First-principles data

r2SCAN+U predicts that LiMnO2 [Pmmn, no. 59] (remark: without LO-TO splitting) has a maximum zone-center phonon frequency (no LO-TO splitting) of 658 1/cm. Measurements on LiMnO2 (Pmmn) find a highest zone-centre phonon of 657 cm⁻¹ (powder, Raman).